Si3C2Ge (P3m1), at 2 GPa; DFT (r2SCAN); DOS within ~0.2 eV of E_F: 0.228 states/eV per atom
Zr2InN (No. 194); DFT (LDA); ΔE_f: -1.5 eV per atom
GeSi3 (No. 187), (11-20)-plane biaxial strain: +1.5%, cell clamped out of plane; TASK; calculated band gap: 0.8 eV
IrCo3Si4 (No. 146), (0001) biaxial strain, ε = -1%; DFT (PBE); lowest zone-center optical phonon frequency (negative if imaginary): 138.9 cm-1
GeSiN2O (No. 4), (100) biaxial strain, ε = +0.75%; DFT (PBE); electron effective mass m*: 0.42 m₀
Hf8Al2C3N3 (No. 156); PET-OMat-S (machine-learned potential); bulk modulus B: 178 GPa
LiGa (No. 227); WC; DOS within ~0.2 eV of E_F: 0.172 states/eV per atom; avg. Fermi velocity v_F: 5.164 10⁵ m/s
Sc3PO7 (R3m); DFT (PBEsol); calculated band gap: 4.7 eV
Cd5S2Se2Te (I-4m2), at 1 GPa; DFT (PBE); calculated band gap: 0.6 eV
caesium hexafluoronickelate(IV) (No. 225); DFT (PBE); lowest zone-center optical phonon frequency (negative if imaginary): 58.92 cm-1; one-third of the trace of the high-frequency dielectric tensor: 2.275; isotropically averaged refractive index n(λ → ∞): 1.508; double refraction (n_e − n_o): 0.000
Pt4SeS7, 2D sheet; DFT (PBE) (remark: doubtful); electron affinity χ: 4.7 eV
Hf3Zr2CN4 (No. 160); DFT (PBE); ΔE_f: -1.6 eV per atom
InGaS2 (No. 187); vdW-DF-cx; lowest zone-center optical phonon frequency (negative if imaginary): 19.05 cm-1
palladium monosilicide (No. 198); DFT (PBEsol); ΔE_f: -0.5 eV per atom; vs experiment: PdSi (Pnma): formation enthalpy -54 kJ/mol, or -0.28 eV/atom
β-ZrSi (Cmcm); DFT (PBEsol); mean atomic volume: 17 Å³/atom; vs experiment: volume 17.49 Å³/atom (diffraction)
PbZnSeTe (No. 160); MACE-MPA-0+D3(BJ) (machine-learned potential); mean atomic volume: 32 Å³/atom
As2SiTeO8 (Pm); rev-vdW-DF2; electron effective mass m*: 0.85 m₀
GaScO3 (No. 167), cell parameters taken from InScO3; r²SCANh; calculated min. direct gap: 3.843 eV
In3GaSe4, sheet; DFT (PBE); unit-cell parameter a: 4.010 Å; cell length b: 6.962 Å; mean distance to the closest neighbouring atom: 2.609 Å; vertical height h between the lowest and highest atoms: 5.365 Å
YReIr2Si2 (Cmmm); optB88-vdW; mean atomic volume: 17 Å³/atom
Sr3Mg2Ni8Sn (No. 12); DFT (PBE); maximum site-projected spin moment: 0.000 μB
Sr2Ti2Sb2OF2 (I4/mmm); DFT (r2SCAN); mean atomic volume: 20 Å³/atom
Ba2HfTiO6 (P4/mmm); PET-OMAD-S (machine-learned potential) (remark: doubtful: the cells may differ in a second way, such as a distortion that only some of them made, so their differences needn't come from the stated change); mean atomic volume: 13 Å³/atom
Ti3Co3GeSi2 (No. 189), P = 3 GPa; DFT (PBEsol); unit-cell parameter a: 5.944 Å; unit cell dimension c: 3.719 Å; ρ_calc: 6.555 g/cm³; mean distance to the closest neighbouring atom: 2.382 Å; d_min(Co–first shell): 2.281 Å; distance from Co to its farthest first-shell neighbor: 2.939 Å